The (111) surface of Ag (Fm-3m) (7.2 Å film) was studied in revPBE, where its work function equals 4.25 eV. In experiments on the (111) surface of Ag (Fm-3m), the work function is 4.72 eV (fcc, (111) face, photoelectric measurement).
Within DFT-PBE, Al2AsSb (Pmn21) is found to have a calculated widest gap near the Fermi level of 0.864 eV and a calculated gap between filled and empty levels of 0.864 eV.
The (11-20) surface of MoP (P-6m2) (9.7 Å film) was studied in WC, where its density of states within about 0.2 eV of the Fermi level equals 0.899 states/eV per atom.
A tin-on-indium substitution in trigonal Au3AgIn intermetallic (P3m1) (sublattice concentration 1/6) was studied in DFT-PBEsol, where its density of states within about 0.4 eV of the Fermi level equals 0.329 states/eV per atom.